Computed values

At the r²SCAN level, CuAu-ordered Ga2PAs shows a volume of 21 Å³ per atom. According to EAM (force field), W3Re [Immm] (-0.8% uniaxial strain along [010]) has an energy relative to the unstrained cell of 1.322 meV/atom and a uniaxial stress, positive in tension of -3.613 GPa. At the PET-OMAD-S (machine-learned potential) level, AuAlSTe [R3m] shows a lowest optical phonon at the zone centre (negative if imaginary) of 24.13 cm⁻¹. At the r²SCAN0 level, vacancy-ordered double perovskite Cs2SnBr6 shows a calculated smallest direct gap of 3.380 eV. According to PBE, artroeite (H2PbAlO2F3) (-1.2% biaxial strain in the (001) plane) has an energy relative to the unstrained cell of 1.065 meV/atom and a mean in-plane stress, positive in tension of -1.167 GPa. According to PBE, Hf2Si3C5 [R3m] (remark: without LO-TO splitting) has a highest zone-center phonon frequency of 842 cm⁻¹. At the r²SCAN level, wurtzite ZnSe [P63mc] shows a volume of 23 Å³ per atom. Measurements on it find a volume of 22.39 Å³/atom (diffraction). According to GFN1-xTB (tight binding), AlB3P4 [P-43m] (+1% uniaxial strain along [111]) has a calculated band gap of 0.5 eV. According to LDA, Ni4TiGeO8 [F-43m] (remark: not the ground state) has a net magnetic moment of 0.6 μB per atom. At the PBE level, MnFePt2Ni4 [C2/m] shows a lattice constant a of 8.981 Å, a lattice constant b of 5.316 Å, a lattice constant c of 5.214 Å, a density of 12.05 g/cm³, a mean distance to the nearest neighbour of 2.607 Å and a β of the conventional cell of 125.5 °. According to CHGNet 0.3.0+D3(BJ) (machine-learned potential), In3GaTe4 [P3m1] (+2% biaxial strain in the (0001) plane) has a volume of 34 Å³ per atom. At the PET-OMat-S (machine-learned potential) level, an atomically thin sheet of Bi2Se3 shows a formation energy of -0.4 eV per atom. According to spline MEAM (force field), W has a volume of 16 Å³ per atom. When W (Im-3m) is measured, the volume is 15.85 Å³/atom (298 K, diffraction). At the PBEsol level, PtNiGeSi [Pm] (+2% biaxial strain in the (100) plane) shows a lattice constant a of 5.377 Å, a lattice constant b of 3.543 Å, a lattice constant c of 5.993 Å, a density of 10.31 g/cm³, a mean distance to the nearest neighbour of 2.369 Å and a shortest distance from Pt to its first shell of neighbours of 2.378 Å. According to PBE, ReSSe [R3m] (remark: doubtful: it includes the strain energy of another functional's geometry) has a formation energy of -0.2 eV per atom. According to PBEsol, WN [P6_3/mmc] has a volume of 10 Å³ per atom. In experiments on WN (P-6m2), the volume is 10.23 Å³/atom (diffraction). At the r²SCAN level, Al5P2As3 [R3m] shows a mean electron effective mass of 0.32 electron masses. According to HSE06@PBE, an atomically thin sheet of Mo2S3Te (-1.5% biaxial strain in its plane) has an electron affinity of 3.5 eV. At the LDA level, Be2SbI [P3m1] shows a hole mass (harmonic mean over directions) of 0.376 m_e. According to PBE, CuIn4GaS8 [F-43m] (+2% biaxial strain in the (111) plane) has a volume of 22 Å³ per atom. According to LDA, GaB5N3P3 [P-6m2] (at 2 GPa) has a mean electron effective mass of 0.36 electron masses. At the r²SCAN level, Ga2AlSbAs2 [Cm] shows a volume of 25 Å³ per atom. At the AM05 level, ThGeSe [I4/mmm] (remark: doubtful) shows a density of states within about 0.2 eV of the Fermi level of 0.204 states/eV per atom. According to PBEsol, Sc2GeSiO7 [Cm] (remark: doubtful) has a hole mass (harmonic mean over directions) of 2.927 m_e.